DFT results

Zr3N4 [R-3m] was studied in r2SCAN, where its volume equals 12.3 Å³/atom. Measurements on Zr3N4 (I-43d) find a volume of 10.94 Å³/atom (diffraction).
Within HSE06, Zn3CoN [P4/mmm] (remark: doubtful) is found to have a volume of 12.7 Å³/atom.
La3Pb2Ga [P-3m1] was studied in mBEEF, where its volume equals 30.5 Å³/atom.
Within MACE-MPA-0 (machine-learned potential), YInSbAsO8 [I-4m2] is found to have a volume of 13.8 Å³/atom.
W2Nb [Cmmm] was studied in PBEsol, where its volume equals 16.2 Å³/atom.
Within SOGGA11, CdHg4SeTe4 [R3m] (under biaxial strain of +4.5% in the (11-20) plane) is found to have a volume of 39.9 Å³/atom.
NbMoCu6 [P4/mmm] was studied in SOGGA, where its volume equals 12.6 Å³/atom.
Within r2SCAN, Zr3W2AlC2 [P3m1] is found to have a volume of 16.0 Å³/atom.